DFT results

- monoclinic CsKWS₄ (P2₁/m): HSE06 calculated minimum direct energy gap 2.90 eV, calculated band gap including spin-orbit coupling 2.88 eV, calculated E_g^dir (with SOC) 2.89 eV
- monoclinic Li₃AgPu₂Se₆ (C2/m): HSE06 calculated minimum direct energy gap 0.98 eV
- Tl2Sn2S3 (C2/c): HSE06 calculated minimum direct energy gap 1.37 eV, calculated band gap including spin-orbit coupling 1.01 eV, calculated E_g^dir (with SOC) 1.31 eV
- monoclinic Ce₂AlVO₆ (P2₁/c): HSE06 calculated minimum direct energy gap 2.79 eV
- monoclinic Tl₂Y₂ZrSe₆ (C2/m): HSE06 calculated minimum direct energy gap 2.13 eV, calculated band gap including spin-orbit coupling 1.46 eV, calculated E_g^dir (with SOC) 2.05 eV
- LaCrTeO6 (P-31c): HSE06 calculated minimum direct energy gap 4.58 eV, calculated band gap including spin-orbit coupling 4.50 eV
- monoclinic Na₂Sc₂ThTe₆ (C2/m): HSE06 calculated minimum direct energy gap 2.17 eV, calculated band gap including spin-orbit coupling 1.26 eV, calculated E_g^dir (with SOC) 2.05 eV
- scheelite-type BaMoO4 (I41/a): GW (G0W0 from r2SCAN) calculated minimum direct energy gap 6.61 eV, spectral weight of the quasiparticle peak at the VBM 0.76, quasiparticle weight at the conduction band minimum 0.80, calculated band gap including spin-orbit coupling 6.60 eV, calculated E_g^dir (with SOC) 6.60 eV; vs experimental value: optical gap = 4.47 eV (scheelite, powder, ball-milled 30 min at 850 rpm, crystallite size 27 nm, UV-Vis absorption)
- monoclinic SnGe₂Se₃ (P2₁/m): HSE06 calculated minimum direct energy gap 0.52 eV, calculated band gap including spin-orbit coupling 0.43 eV, calculated E_g^dir (with SOC) 0.50 eV
- LiSn(NH2)3 (P21/c): HSE06 calculated minimum direct energy gap 3.79 eV, calculated band gap including spin-orbit coupling 3.72 eV, calculated E_g^dir (with SOC) 3.78 eV
- cubic Cs₂HgZnF₆ (Fm-3m): HSE06 calculated minimum direct energy gap 3.76 eV, calculated band gap including spin-orbit coupling 3.71 eV, calculated E_g^dir (with SOC) 3.71 eV
- orthorhombic CsRbCdBr₄ (Ama2): HSE06 calculated minimum direct energy gap 4.75 eV, calculated band gap including spin-orbit coupling 4.57 eV, calculated E_g^dir (with SOC) 4.57 eV
- tetragonal BaSnF₄ (P4/nmm): r2SCAN+rVV10 calculated minimum direct energy gap 3.92 eV, calculated band gap including spin-orbit coupling 3.77 eV
- tetragonal HgBeSe₂ (I-42d): GW (G0W0 from r2SCAN) calculated minimum direct energy gap 2.08 eV, spectral weight of the quasiparticle peak at the VBM 0.77, quasiparticle weight at the conduction band minimum 0.80, calculated band gap including spin-orbit coupling 2.00 eV, calculated E_g^dir (with SOC) 2.00 eV
- rhombohedral CoMn₄O₈ (R-3m): HSE06 calculated minimum direct energy gap 2.21 eV
- triclinic Li₄Cr₃(CO₃)₆ (P-1): r2SCAN+U calculated minimum direct energy gap 0.36 eV
- orthorhombic Na₂Ga₂GeSe₆ (Fdd2): HSE06 calculated minimum direct energy gap 2.85 eV, calculated band gap including spin-orbit coupling 2.81 eV
- monoclinic Cs₂Tl₂CdF₆ (C2/m): HSE06 calculated minimum direct energy gap 5.03 eV, calculated band gap including spin-orbit coupling 4.78 eV, calculated E_g^dir (with SOC) 4.91 eV
- orthorhombic SrSn₃Te₄ (Cmmm): HSE06 calculated minimum direct energy gap 0.53 eV, calculated band gap including spin-orbit coupling 0.26 eV, calculated E_g^dir (with SOC) 0.29 eV
- monoclinic CsSmTiS₄ (P2₁/m): HSE06 (remark: 4f levels left out) calculated minimum direct energy gap 3.13 eV
- SrCu2(BO3)2 (I4/mcm): HSE06 calculated minimum direct energy gap 3.99 eV
- monoclinic Na₄CdSi₂Se₆ (C2): HSE06 calculated minimum direct energy gap 3.41 eV, calculated band gap including spin-orbit coupling 3.17 eV
- monoclinic ordered Rb₀.₅K₀.₅O₂ (C2/m): HSE06 calculated minimum direct energy gap 2.19 eV
- SrFeCmO4 (I4mm): HSE06 calculated minimum direct energy gap 3.69 eV, calculated band gap including spin-orbit coupling 3.59 eV
- orthorhombic BaCaHgP₂ (Cmc2₁): HSE06 calculated minimum direct energy gap 1.18 eV, calculated band gap including spin-orbit coupling 1.18 eV, calculated E_g^dir (with SOC) 1.18 eV
- tetragonal SiO₂ (I4/mcm): HSE06 calculated minimum direct energy gap 7.28 eV, calculated band gap including spin-orbit coupling 7.26 eV; vs experimental value: SiO2 (P42/mnm): optical gap = 8.75 eV (single crystal, 290 K, optical absorption threshold); SiO2 (phase not stated): band gap = 9.0 eV (300 K)
- triclinic BaLaBiNiO₆ (P1): r2SCAN+U calculated minimum direct energy gap 1.22 eV, calculated band gap including spin-orbit coupling 1.24 eV
- Ti8O13 (R-3): HSE06 calculated minimum direct energy gap 1.84 eV
- Rb3Lu(BO3)2 (P-3m1): HSE06 calculated minimum direct energy gap 4.35 eV, calculated band gap including spin-orbit coupling 4.35 eV
- monoclinic Ni₃Mn(PO₄)₄ (Pm): HSE06 calculated minimum direct energy gap 0.73 eV
- tetragonal K₂CaYbP₂ (P-4m2): HSE06 calculated minimum direct energy gap 1.65 eV, calculated band gap including spin-orbit coupling 1.04 eV, calculated E_g^dir (with SOC) 1.10 eV
- CsCo2RhCl8 (R-3): HSE06 calculated minimum direct energy gap 3.08 eV